Calculated properties

YCr9Si2 (I41/amd) was studied in PBE, where its cell volume per atom equals 13.3 Å³/atom.
Within PET-OMAD-S+D3(BJ) (machine-learned potential), YSc2InN4 (I-4m2) (+0.75% biaxial strain in the (001) plane) is found to have an E(ε) − E(0) of 1.598 meV per atom and an average in-plane stress (σxx + σyy)/2 (tensile > 0) of 2.788 GPa.
Within WC, Bi2O2Te (bismuth oxytelluride) (I4/mmm) is found to have a cell volume per atom of 19.9 Å³/atom.
Within PET-OMat-S (machine-learned potential), HfWGe2Si2 (C2) is found to have a compression modulus of 155 GPa.
HfPtSe4 (P2/m) (+2% biaxial strain in the (100) plane, other dimensions held) was studied in PBE+D3(BJ), where its E(ε) − E(0) equals 7.170 meV per atom and its average in-plane stress (σxx + σyy)/2 (tensile > 0) equals 2.526 GPa.
LaHfNO2 (Imma) was studied in SCAN (remark: doubtful: it includes the strain energy of another functional's geometry), where its ΔE relative to Pmma equals -61.96 meV per atom.
Within PBEsol, L10 CoPt (no spin) is found to have a cell volume per atom of 12.6 Å³/atom. In experiments on CoPt (P4/mmm), the volume is 13.34 Å³/atom (diffraction).
Within rVV10, CdB2ZrO6 (R-3) (+1% biaxial strain in the (0001) plane) is found to have a harmonic mean of the directional hole effective masses of 1.253 m₀.
VAl (P-6m2) (+3% biaxial strain in the (0001) plane) was studied in PET-OMat-S (machine-learned potential), where its cell volume per atom equals 15.2 Å³/atom.
β-tin nitride was studied in PET-OMat-S (machine-learned potential), where its min. optical phonon freq. at Γ (imag. as negative) equals -149.0 1/cm.
TaNbC2 (Pmm2) was studied in MACE-MPA-0 (machine-learned potential), where its formation energy equals -0.23 eV atom⁻¹.
Within LDA (VWN), CaF2-type cobalt disilicide (+3% uniaxial strain along [111], other dimensions held) is found to have a DOS near EF (about ±0.2 eV) of 0.373 states/eV per atom and an avg. Fermi velocity vF of 6.982 10⁵ m/s.
ScCu3Se3 (R-3) (at 5 GPa) was studied in r2SCAN, where its average electron effective mass equals 0.91 m₀.
Within GFN1-xTB (tight binding), ZrTi3O8 (P-4m2) (+1.5% uniaxial strain along [001]) is found to have a calculated band-gap energy of 1.61 eV.
AgTaO3 (R-3c) was studied in r2SCAN, where its harmonic mean of the directional hole effective masses equals 1.958 m₀, its Hill shear modulus equals 79.75 GPa, its VRH Young's modulus equals 210.5 GPa, its νH equals 0.320, its polycrystalline longitudinal sound velocity equals 5.707 km/s and its speed of sound (shear waves, polycrystal) equals 2.938 km/s.
Within PET-MAD-S 1.6 (machine-learned potential), Sc4YN5 (R-3m) is found to have a compression modulus of 181 GPa.